Simulation summary

The (10-14) face of CuFeF6 [R32] was studied in r²SCAN+U (remark: may be polar), where its γ_surf equals 0.77 J/m².
Sc3ZrN [P4/nmm] was studied in r²SCAN, where its cell volume per atom equals 18.9 Å3/atom.
Within r²SCAN, BaMnCu2Ge [P4/nmm] is found to have a net magnetization of 0.00 Bohr magnetons per atom.
Within r²SCAN, Fr2HgO2 [P4_2/mnm] is found to have a cell volume per atom of 36.3 Å3/atom.
Within r²SCAN, the (021) face of titanium dioxide-II [Pbcn] is found to have a γ_surf of 1.12 J/m². In the lab, TiO2 (rutile, P42/mnm) shows a mean surface energy of 2.2 J/m² (calorimetry).
Within the RPA on the bulk modulus (on r²SCAN's orbitals), c-zirconium(IV) nitride [I-43d] is found to have a RPA bulk modulus of 233 GPa. In the lab, it shows a bulk modulus of 217 GPa (give or take 20, corrected for porosity, by picosecond laser ultrasonics, on a porous, oxygen-bearing polycrystal).
Re3Tc5OsGe [Pm] was studied in r²SCAN, where its ΔH_f equals -0.05 eV per atom.
Within r²SCAN, Mn2Si3O8 [P-4] is found to have a bulk modulus of 51 GPa.
Within r²SCAN, Mn5Ir3Pd4 [P4/mmm] is found to have a ΔH_f of -0.27 eV per atom.
Co4Ge [R-3m] was studied in r²SCAN, where its ΔH_f equals 0.00 eV per atom.
Ga(CO3)F [Pnma] was studied in r²SCAN+rVV10, where its cell volume per atom equals 10.9 Å3/atom.
Within r²SCAN, Y2Ge3N4 [P-3m1] is found to have a net magnetization of 0.00 Bohr magnetons per atom.